DFT results

Compound	Symmetry	Case	Method	Remark	Highest-frequency Γ mode without LO–TO splitting [cm⁻¹]	experimental value
Zn4SSeTe2	P-42m, No. 111	-	DFT (PBEsol)	without LO-TO splitting	268	-
Ti2Ag	I4/mmm	-1% uniaxial strain along [001]	DFT (r2SCAN)	without LO-TO splitting	298	-
Zr2MoAu	Fm-3m, No. 225	biaxially strained by +3% in the (001) plane	DFT (r2SCAN)	without LO-TO splitting	204	-
V4CrFe	P4/mmm, No. 123	+2% biaxial strain in (001), no Poisson relaxation	DFT (PBEsol)	without LO-TO splitting	323	-
YCd2	P6/mmm, No. 191	-	DFT (LDA)	without LO-TO splitting	168	-
ordered Sc0.5In0.5N	R3m, No. 160	-1.5% biaxial strain in (0001), no Poisson relaxation	DFT (PBEsol)	without LO-TO splitting	608	-
VF5	P4/n	at 6 GPa	HSE06+D3	without LO-TO splitting	816	-
FeNiO3	R-3	-	CHGNet 0.3.0 (machine-learned potential)	without LO-TO splitting	446	-
MgHfAg4	Cmmm, No. 65	at 6 gigapascals	SevenNet-l3i5 (machine-learned potential)	without LO-TO splitting	241	-
copper(II) selenite (CuSeO3)	P-1, No. 2	at 8 gigapascals	rVV10	not the ground state; without LO-TO splitting	730	-
Mg2CdSnS4	R3m, No. 160	-	DFT (PBEsol)	without LO-TO splitting	342	-
K2GaH5	P4/mmm, No. 123	-	vdW-DF3-opt1	without LO-TO splitting	1415	-
LaAgMo2O8	I-4	-	DFT (PBEsol)	without LO-TO splitting	874	-
L12 Ni3Ge	Pm-3m	-	PET-OMat-S (machine-learned potential)	without LO-TO splitting	287	-
CdAl4Sb4Te	R3m	-	DFT (PBEsol)	without LO-TO splitting	326	-
herzenbergite (tin(II) sulfide)	-	uniaxially strained by -0.75% along [010]	PET-MAD-S 1.6 (machine-learned potential)	without LO-TO splitting	278	-
Zr2TaN3	Immm, No. 71	-	DFT (PBEsol)	without LO-TO splitting	550	-
zinc germanate (Zn2GeO4)	I-42m, No. 121	-	DFT (r2SCAN)	without LO-TO splitting	757	Zn2GeO4 (R-3): highest zone-centre phonon 802 cm⁻¹ (micro-Raman)
NaCl-type indium(III) arsenide	-	biaxially strained by -2% in the (001) plane	DFT (r2SCAN)	without LO-TO splitting	144	unstrained InAs (zincblende, F-43m): highest zone-centre phonon 217.4 cm⁻¹ (300 K, polarized micro-Raman)
Ag3CuAl2	P3m1	-	EAM (force field)	without LO-TO splitting	261	-
Ta2RuCu	Cmmm, No. 65	-	SevenNet-0 (machine-learned potential)	doubtful: it relaxed to a cell whose proportions differ from the given one's by over 8%; without LO-TO splitting	201	-
SnFe3Ge2	P6/mmm, No. 191	uniaxially strained by -1% along [11-20]	SevenNet-l3i5 (machine-learned potential)	without LO-TO splitting	278	-
Co2Zn2Ge	P-3m1, No. 164	uniaxial [11-20] strain of -2.4%, laterally clamped	DFT (r2SCAN)	without LO-TO splitting	317	-
B20 CoSi	P213	+2.4% uniaxial strain along [110], other dimensions held	GFN1-xTB (tight binding)	without LO-TO splitting	395	unstrained CoSi (P213): highest zone-centre phonon 420 cm⁻¹ (single crystal, infrared reflectivity)